First-principles data

Cu3KS2 in C2/m
functional: r²SCANh
theoretical energy band gap: 1.43 eV
observed: band gap = 1.46 eV (powder, UV-vis absorption)

Bi4B6O15 in C2/c
functional: DFT-HSE06
theoretical energy band gap: 4.62 eV

RhAl7Ag8Te16 in I-4
functional: HSEsol
theoretical energy band gap: 0.00 eV

InBa in Cmcm
functional: DFT-r2SCAN
theoretical energy band gap: 0.00 eV

YInSe3 in Pnma
functional: DFT-HSE06
theoretical energy band gap: 1.24 eV

BiLaSr2O6 in P21/c
functional: DD-r²SCANH with spin-orbit coupling
theoretical energy band gap: 4.43 eV

VTi3N2 in Cmcm
functional: DFT-r2SCAN
theoretical energy band gap: 0.00 eV

ordered Ga0.25Al0.75N in Pm
functional: DD-r²SCANH with spin-orbit coupling
theoretical energy band gap: 5.82 eV
observed: Ga0.25Al0.75N (alloy, wurtzite, P63mc): band gap = 5.25 eV (film, 300 K, deep-UV photoluminescence)

rhombohedral barium cyanamide
functional: DFT-HSE06
theoretical energy band gap: 3.28 eV

Sr5Ge2N6 in C2/c
functional: DFT-HSE06
theoretical energy band gap: 2.56 eV

barium titanate (BaTiO3) in Amm2
functional: DFT-HSE06
theoretical energy band gap: 3.76 eV
observed: BaTiO3 (P4mm): band gap = 3.3 eV (n-type)

Ta7Zn8BiO28 in Cm
functional: r²SCANh
theoretical energy band gap: 2.84 eV

TlCdN3O6 in R3
functional: DFT-HSE06
theoretical energy band gap: 3.78 eV

half-Heusler SnPtTi, start: HSE06
functional: GW (G₀W₀@HSE06)
theoretical energy band gap: 1.19 eV

TiPb9O11 in P4
functional: G0W0 with spin-orbit coupling
theoretical energy band gap: 2.67 eV

Ga19Co6 in C2/m
functional: DFT-r2SCAN
theoretical energy band gap: 0.00 eV

ordered In0.5GaAl0.5O3 in C2/c
functional: G0W0 with spin-orbit coupling
theoretical energy band gap: 4.61 eV

ScSr2SbO6 in P21/c
functional: DD-RSH-CAM with spin-orbit coupling
theoretical energy band gap: 7.43 eV

MgPtBi in F-43m
functional: r²SCANh
theoretical energy band gap: 0.00 eV

Cu16ZnGeB14Se32 in I-4, no spin
functional: r²SCANh
theoretical energy band gap: 1.56 eV

brownmillerite-type In2Sr2O5
functional: DFT-HSE06
theoretical energy band gap: 2.36 eV

orthorhombic barium disilicide in Pnma
functional: DD-RSH-CAM with spin-orbit coupling
theoretical energy band gap: 1.29 eV
observed: band gap = 1.3 eV

TiSi2O6 in C2
functional: DFT-HSE06
theoretical energy band gap: 6.24 eV

LaSeS in P21/c
functional: DD-r²SCANH with spin-orbit coupling
theoretical energy band gap: 0.43 eV

CdInSbTe in R3m
functional: DD-RSH-CAM with spin-orbit coupling
theoretical energy band gap: 0.73 eV

chalcopyrite SnBeAs2
functional: HSE06+D3
theoretical energy band gap: 1.26 eV

Nd3Au3Bi4 in I-43d
functional: HSE06+D3
remark: 4f levels left out
theoretical energy band gap: 0.80 eV

Lu4Al2O9 in P21/c
functional: PBE0
theoretical energy band gap: 6.47 eV

V3Mn2O8 in C2/m
functional: DFT-HSE06
theoretical energy band gap: 2.50 eV

W2BaO6 in Cmcm
functional: DFT-HSE06
theoretical energy band gap: 0.00 eV

In2Mg2Te5 in P-3m1
functional: G0W0 with spin-orbit coupling
theoretical energy band gap: 1.23 eV

KHo2CuSe4 in Cmcm
functional: DFT-HSE06
remark: 4f levels left out
theoretical energy band gap: 1.68 eV